PBE predicts that rhombohedral Hf₂ZrTiO₈ (R3m, no. 160) (at p = 2 GPa) has a hole effective mass m_h* harmonically averaged over directions of 0.744 mₑ. LDA predicts that orthorhombic Al₃GaSb₂As₂ (Cmm2, no. 35) (biaxially strained by +3.6% in the (001) plane) has an energy relative to the unstrained structure of 19.11 meV per atom and a mean in-plane stress (negative in compression) of 3.238 GPa. PBE predicts that B1 InP has a bulk modulus B_0 of 74 GPa. When InP (Fm-3m) is measured, the bulk modulus is 130 GPa (6-coordinate, high-pressure phase). rev-vdW-DF2 gives Sn2Si3Ge5 (R3m) a DOS near E_F (about ±0.2 eV) of 0.070 states/eV per atom. LDA gives tetragonal SnZnO₂ (P4mm, no. 99) (remark: doubtful) an average electron effective mass of 0.33 mₑ. LDA gives trigonal NiBr₂ (P-3m1, no. 164) a net magnetization of 0.67 μB/atom. r2SCAN gives orthorhombic Sr₂ZrTiO₆ (Amm2, no. 38) (starting from the Amm2 structure) (remark: doubtful) a hole effective mass m_h* harmonically averaged over directions of 1.357 mₑ. PET-OMat-S (machine-learned potential) predicts that monoclinic Ge₂SnN₄ (Pm, no. 6) has a Debye temperature Θ_D from the average sound velocity of 441.0 K. BLYP gives tetragonal ZrTiCo₂Bi₂ (P-4m2, no. 115) a frequency of the lowest Γ-point optical mode (negative values denote imaginary frequencies) of 57.44 1/cm. PBE+D3(BJ) gives monoclinic GeO₂ (C2/c, no. 15) a formation energy per atom of -1.49 eV/atom. Measurements on GeO2 (phase not stated) find a formation enthalpy of -580 kJ/mol (298 K). PBE gives trigonal CdZn₃S₂Se₂ (P3m1, no. 156) (remark: doubtful) an average high-frequency dielectric constant of 6.837. HSE06@PBE predicts that Pb3SeO6 (Cmcm) (at 6 GPa) has a computed band gap E_g of 2.67 eV. PBE predicts that L12 CuAu₃ has a shear modulus (VRH average) of 26.79 GPa, a polycrystalline Young's modulus (Hill) of 75.29 GPa, a C11 of 150.2 GPa, a C12 of 123.3 GPa, a C44 of 42.37 GPa and a Poisson's ratio (Voigt–Reuss–Hill average) of 0.405. EAM (force field) gives CoPt3Cu2 (P3m1) (-3% biaxial strain in the (11-20) plane) an atomic volume of 12.7 Å³ per atom. PBEsol predicts that InAlO3 (P63/mmc) (at 3 GPa) (remark: without LO-TO splitting) has a highest-frequency Γ mode without LO–TO splitting of 778 1/cm. SCAN gives cubic Rb₃Bi (uniaxial strain ε = +1.5% along [111]) an atomic volume of 45.6 Å³ per atom. PBEsol predicts that monoclinic HfTiNb₂N₄ (P2/m, no. 10) (uniaxial strain ε = +1% along [001]) has an atomic volume of 10.5 Å³ per atom. PW91 gives O3-type NaTiS₂ a net magnetization of 0.16 μB/atom. r2SCAN gives rock-salt GaN a formation energy per atom of -0.21 eV/atom. In the lab, GaN (P63mc) shows a formation enthalpy of -100 kJ/mol. PBEsol predicts that monoclinic NbVO₅ (Cm, no. 8) (at p = 12 GPa) has an average electron effective mass of 1.00 mₑ. PBE+D3(BJ) predicts that monoclinic HfSnSe₃Te (Cm, no. 8) (biaxially strained by +1% in the (100) plane) has a DOS near E_F (about ±0.2 eV) of 0.328 states/eV per atom and a mean in-plane stress (negative in compression) of 0.896 GPa. PBEsol gives a sheet of WMoSeS₂Te (-0.8% uniaxial strain along the shortest lattice vector) an energy relative to the unstrained structure of 0.840 meV per atom and a uniaxial stress as force per unit width (positive for tension) of -1.018 N/m. r2SCAN predicts that orthorhombic Co₂AlO₄ (Imma, no. 74) (remark: not the ground state) has an atomic volume of 9.7 Å³ per atom. PET-OMAD-S (machine-learned potential) gives monoclinic Cu₂In₂SSe₃ (C2, no. 5) an atomic volume of 23.2 Å³ per atom. LDA predicts that trigonal GeSi₂ (P3m1, no. 156) has an atomic volume of 20.5 Å³ per atom. PBE predicts that Mg2CdZnO4 (Pm) (+1.6% biaxial strain in the (001) plane, other dimensions held) has an average electron effective mass of 0.24 mₑ. PBE predicts that hexagonal Y₄P₂Se₃ (P-6m2, no. 187) (at the lattice parameters of Y₄P₂S₃) has a computed band gap E_g of 0.17 eV. PBE0 gives trigonal GaAlAs₂ (P3m1, no. 156) a computed band gap E_g of 2.19 eV. LDA gives orthorhombic MgZrTiO₅ (Amm2, no. 38) a computed lowest direct band-gap energy E_dir of 3.160 eV. LAK predicts that Ca2PbZrO6 (Fm-3m) has a hole effective mass m_h* harmonically averaged over directions of 1.354 mₑ. r2SCAN gives tetragonal Cs₂AuSbBr₆ (P4/mmm, no. 123) (at the lattice parameters of Cs₂AuSbI₆) a computed band gap E_g of 0.00 eV. vdW-DF2 gives 1T-HfSe₂ a hole effective mass m_h* harmonically averaged over directions of 0.618 mₑ.